Compound & Space group & System & measured & Theory & Remark & Result \\
\hline
tetragonal lithium zinc indium selenide LiZn$_2$InSe$_4$ & I$\bar{4}$2m & - & - & DFT (r2SCAN) & - & directionally averaged hole effective mass (harmonic mean) 0.373 m₀ \\
rhombohedral rubidium yttrium sulfide RbYS$_2$ & R$\bar{3}$m & - & RbYS2 (R-3m): band gap 4.04 eV (doped, band edge in photoluminescence excitation) & DFT (LDA) & - & calculated E$_g$ 1.97 eV \\
Y3RhAl3Sn2 & P-62m & - & - & optB88-vdW & - & heat of formation -0.80 eV/atom \\
monoclinic barium lutetium tungsten oxide Ba$_2$LuWO$_6$ & C2/m & - & - & DFT (PBEsol) & - & mean density of states in a window of roughly ±0.2 eV centred on E$_F$ 0.276 states/eV per atom; arithmetic mean of the Voigt and Reuss shear moduli 86.43 GPa; VRH-averaged elastic modulus E 219.7 GPa; Poisson's ratio (Hill) 0.271; v$_L$ (polycrystal) 5.675 km s⁻¹; polycrystalline shear wave velocity 3.181 km s⁻¹ \\
rhombohedral TiSiC$_2$ & R3m & external pressure of 3 GPa & - & hybrid DFT (HSE06) & - & calculated E$_g$ 2.09 eV \\
SO2 & P212121 & - & SO2 (Aea2): highest zone-centre phonon 1322 cm⁻¹ (infrared absorption) & r²SCAN+D3(BJ) & without LO-TO splitting & highest optical phonon frequency at Γ 1334 cm^-1 \\
TiAg5 & P-62m & on the lattice of ScAg5 & - & hybrid DFT (HSE06) & - & calculated E$_g$ 0.00 eV \\
rhombohedral Rb$_3$TaSeTe$_3$ & R3m & - & - & DSH & - & calculated min. direct gap 2.991 eV \\